DFT results

C3 Ge2 (R3̄m, No. 166), at 3 GPa | GFN1-xTB (tight binding) | density of states within about 0.2 eV of the Fermi level: 0.191 states/eV per atom
Ca2ScTaO6 (Pmm2) | PBE | density: 4.930 g/cm³ | mean distance to the nearest neighbour: 2.030 Å | lattice constant a: 3.994 Å | lattice constant b: 8.060 Å | lattice constant c: 4.207 Å | mean distance from the Ca site to its 6 nearest neighbours: 2.544 Å
Ba2 Cu1 Hg1 O4 (P4/mmm, No. 123) | PBEsol | formation energy: -1.7 eV/atom
InGaSb2 (P3m1) | PBEsol+D3(BJ) | bulk modulus: 51 GPa
C6 Ta5 V1 (P3̄m1, No. 164), on the lattice of ZrTa5C6 | PBEsol | density of states within about 0.4 eV of the Fermi level: 0.381 states/eV per atom
F1 H1 Mg1 (F4̄3m, No. 216) | PET-MAD-S 1.6 (machine-learned potential) | volume: 10 Å³/atom
Al3 As2 Sb1 (P3m1, No. 156), -1.5% biaxial strain in the (11-20) plane | PBE0@PBE | calculated band gap: 1.9 eV
Al1 Ga5 Sb6 (P3m1, No. 156), at 4.5 GPa | PBE | calculated band gap: 0.4 eV
LaYNb2O8 (C2) | optB88-vdW (remark: doubtful) | electron effective mass: 1.42 m_e
tellurium (Te) (C2/m, No. 12), at 4 GPa | HSE06 | calculated band gap: 0.0 eV [experiment: Te (P3121): band gap 0.34 eV (at 10 K, by optical absorption, on a single crystal)]
Ge3 Ni2 Pd1 Ta1 Ti2 (Amm2, No. 38), -0.75% biaxial strain in the (001) plane | PBE (remark: doubtful: the average over energy may be far from the value at the Fermi level itself, and can even change the other way) | density of states within about 0.2 eV of the Fermi level: 0.525 states/eV per atom
HfZrTiSiO8 (P2) | r2SCAN (remark: doubtful) | electron effective mass: 1.17 m_e
Hf1 V1 (Pm3̄m, No. 221) | r2SCAN (remark: not the ground state) | magnetic moment: 1.5 μB/atom
Fe1 Mn1 W2 (P4/mmm, No. 123) | PBE | volume: 14 Å³/atom
Al1 Mo1 Ti2 (Fm3̄m, No. 225) | rev-vdW-DF2 | lowest optical phonon at the zone centre (negative if imaginary): 164.2 cm⁻¹
Ta2MoLi (Fm-3m) | PBEsol (remark: without LO-TO splitting) | highest zone-center phonon: 460 cm-1